{"compound": "Fe₂GaLiO₈Rh₂", "space_group": "P2₁2₁2₁, No. 19", "method": "r2SCAN+U", "largest atomic moment [μB]": 3.92, "magnetisation [T]": 0.00, "lead of parallel spins over the best other order [meV per magnetic atom]": -108}
{"compound": "BiO₁₂TbV₂W₂", "space_group": "P2₁, No. 4", "method": "r2SCAN+U", "remark": "4f moments left out", "largest atomic moment [μB]": 1.47, "magnetisation [T]": 0.21, "lead of parallel spins over the best other order [meV per magnetic atom]": 1}
{"compound": "LiS₄Ti₃", "space_group": "P3̄m1, No. 164", "method": "DFT-r2SCAN", "largest atomic moment [μB]": 0.58, "magnetisation [T]": 0.00, "size of the spin polarisation at Fermi level [%]": 0.00, "lead of parallel spins over the best other order [meV per magnetic atom]": -6}
{"compound": "CaFe₆NaO₂₄TaTi₇", "space_group": "R3, No. 146", "method": "r2SCAN+U", "remark": "the magnetic order is undecided", "largest atomic moment [μB]": 3.43, "magnetisation [T]": 0.00, "lead of parallel spins over the best other order [meV per magnetic atom]": 0.0}
{"compound": "AlO₃Ti", "space_group": "C2, No. 5", "method": "r2SCAN+U", "largest atomic moment [μB]": 0.64, "magnetisation [T]": 0.00, "lead of parallel spins over the best other order [meV per magnetic atom]": -29}
{"compound": "Sc3TiTa2", "space_group": "P4mm", "method": "DFT-r2SCAN", "largest atomic moment [μB]": 0.57, "magnetisation [T]": 0.00, "size of the spin polarisation at Fermi level [%]": 0.00, "lead of parallel spins over the best other order [meV per magnetic atom]": -12}
{"compound": "CY", "space_group": "C2/m, No. 12", "method": "r2SCAN+rVV10", "remark": "the magnetic order is undecided", "largest atomic moment [μB]": 0.06, "magnetisation [T]": 0.07, "size of the spin polarisation at Fermi level [%]": 8}
{"compound": "CaMg30TiO32", "space_group": "P4/mmm", "method": "r2SCAN+U", "largest atomic moment [μB]": 1.33, "magnetisation [T]": 0.04, "lead of parallel spins over the best other order [meV per magnetic atom]": 1}
{"compound": "CoKMn₂O₆", "space_group": "C2/m, No. 12", "method": "r2SCAN+U", "remark": "the magnetic order is undecided", "largest atomic moment [μB]": 2.66, "magnetisation [T]": 0.52, "lead of parallel spins over the best other order [meV per magnetic atom]": 0.0}
{"compound": "Al₄Fe₁₆Si₃Ti₅", "space_group": "Immm, No. 71", "method": "DFT-r2SCAN", "remark": "the magnetic order is undecided", "largest atomic moment [μB]": 2.62, "magnetisation [T]": 0.00, "size of the spin polarisation at Fermi level [%]": 0.00, "lead of parallel spins over the best other order [meV per magnetic atom]": -1}
{"compound": "Co₇Fe", "space_group": "P6̄m2, No. 187", "method": "DFT-r2SCAN", "largest atomic moment [μB]": 2.87, "magnetisation [T]": 2.03, "size of the spin polarisation at Fermi level [%]": 71, "lead of parallel spins over the best other order [meV per magnetic atom]": 139}
{"compound": "O₄RuV", "space_group": "P2₁/c, No. 14", "method": "DFT-r2SCAN", "largest atomic moment [μB]": 0.54, "magnetisation [T]": 0.09, "size of the spin polarisation at Fermi level [%]": 47, "lead of parallel spins over the best other order [meV per magnetic atom]": -8}
{"compound": "Ba₆Bi₃F₈Sr", "space_group": "P4/mmm, No. 123", "method": "r2SCAN+rVV10", "largest atomic moment [μB]": 0.28, "magnetisation [T]": 0.00}
{"compound": "Bi₃La₄", "space_group": "I4/mmm, No. 139", "method": "r2SCAN+rVV10", "remark": "the magnetic order is undecided", "largest atomic moment [μB]": 0.06, "magnetisation [T]": 0.01, "size of the spin polarisation at Fermi level [%]": 9, "lead of parallel spins over the best other order [meV per magnetic atom]": 0.0}
{"compound": "Be₃MnS₄", "space_group": "I4̄2m, No. 121", "method": "DFT-r2SCAN", "largest atomic moment [μB]": 4.12, "magnetisation [T]": 0.00, "lead of parallel spins over the best other order [meV per magnetic atom]": -10}
{"compound": "Co₂Fe₃Se₁₃", "space_group": "C2/c, No. 15", "method": "DFT-r2SCAN", "largest atomic moment [μB]": 0.61, "magnetisation [T]": 0.03, "size of the spin polarisation at Fermi level [%]": 76, "lead of parallel spins over the best other order [meV per magnetic atom]": 10}
{"compound": "GdLuO₃", "space_group": "C2, No. 5", "method": "DFT-r2SCAN", "remark": "the magnetic order is undecided", "largest atomic moment [μB]": 6.85, "magnetisation [T]": 0.00, "lead of parallel spins over the best other order [meV per magnetic atom]": -2}
{"compound": "VRu", "space_group": "Pmma", "method": "DFT-r2SCAN", "largest atomic moment [μB]": 0.63, "magnetisation [T]": 0.00, "size of the spin polarisation at Fermi level [%]": 0.00, "lead of parallel spins over the best other order [meV per magnetic atom]": -13}
{"compound": "Li5Ni4AlTi2O12", "space_group": "C2", "method": "DFT-r2SCAN", "largest atomic moment [μB]": 1.62, "magnetisation [T]": 0.23, "lead of parallel spins over the best other order [meV per magnetic atom]": -3}
{"compound": "Fe₂Ni", "space_group": "I4/mmm, No. 139", "method": "DFT-r2SCAN", "largest atomic moment [μB]": 2.91, "magnetisation [T]": 2.13, "size of the spin polarisation at Fermi level [%]": 60, "lead of parallel spins over the best other order [meV per magnetic atom]": 76}
{"compound": "LaMnTe₄", "space_group": "P4/nmm, No. 129", "method": "r2SCAN+rVV10", "largest atomic moment [μB]": 4.22, "magnetisation [T]": 0.00, "size of the spin polarisation at Fermi level [%]": 0.00, "lead of parallel spins over the best other order [meV per magnetic atom]": -358}
{"compound": "MnO₃Pb", "space_group": "P6₃mc, No. 186", "method": "r2SCAN+U", "largest atomic moment [μB]": 2.53, "magnetisation [T]": 0.00, "lead of parallel spins over the best other order [meV per magnetic atom]": -48}
{"compound": "Ag₃Cr₃Fe₂Li₄O₁₆", "space_group": "Cm, No. 8", "method": "r2SCAN+U", "remark": "the magnetic order is undecided", "largest atomic moment [μB]": 3.83, "magnetisation [T]": 0.04, "lead of parallel spins over the best other order [meV per magnetic atom]": -168.2}
{"compound": "Ag₄Cr₃Fe₂Na₃O₁₆", "space_group": "Cm, No. 8", "method": "r2SCAN+U", "largest atomic moment [μB]": 3.78, "magnetisation [T]": 0.03, "lead of parallel spins over the best other order [meV per magnetic atom]": -177.2}
{"compound": "Au₃GdO₆", "space_group": "I4₁/a, No. 88", "method": "DFT-r2SCAN", "remark": "the magnetic order is undecided", "largest atomic moment [μB]": 6.88, "magnetisation [T]": 0.59, "lead of parallel spins over the best other order [meV per magnetic atom]": 0.0}
{"compound": "Ba₄O₉Ru₂", "space_group": "P6₃/mmc, No. 194", "method": "DFT-r2SCAN", "largest atomic moment [μB]": 1.40, "magnetisation [T]": 0.00, "lead of parallel spins over the best other order [meV per magnetic atom]": -32.6}
{"compound": "Cl₃S₃TiZr₂", "space_group": "Pmmn, No. 59", "method": "r2SCAN+rVV10", "largest atomic moment [μB]": 0.98, "magnetisation [T]": 0.00, "size of the spin polarisation at Fermi level [%]": 0.00, "lead of parallel spins over the best other order [meV per magnetic atom]": -38}
{"compound": "GdO₃Ta", "space_group": "Ima2, No. 46", "method": "DFT-r2SCAN", "largest atomic moment [μB]": 6.84, "magnetisation [T]": 0.00, "lead of parallel spins over the best other order [meV per magnetic atom]": -4.3}
{"compound": "Ba₃Mn₃O₁₀Pb", "space_group": "Cmc2₁, No. 36", "method": "DFT-r2SCAN", "largest atomic moment [μB]": 2.42, "magnetisation [T]": 0.00, "lead of parallel spins over the best other order [meV per magnetic atom]": -24}
{"compound": "VSi(PO4)2", "space_group": "Pccn", "method": "r2SCAN+U", "largest atomic moment [μB]": 2.07, "magnetisation [T]": 0.00, "lead of parallel spins over the best other order [meV per magnetic atom]": -35}
{"compound": "γ-CoO₆V₂", "method": "r2SCAN+U", "remark": "the magnetic order is undecided", "largest atomic moment [μB]": 2.58, "magnetisation [T]": 0.35, "lead of parallel spins over the best other order [meV per magnetic atom]": 0.0, "experiment": "saturation moment per atom 0.3556 μB (single crystal, in a saturating field, magnetisation); CoO6V2 (C2/m): ordered moment 4.77 μB (for Co, 4 K, neutron powder diffraction)"}
{"compound": "Mo2Si2O7", "space_group": "P-31m", "method": "r2SCANh", "largest atomic moment [μB]": 1.20, "magnetisation [T]": 0.00}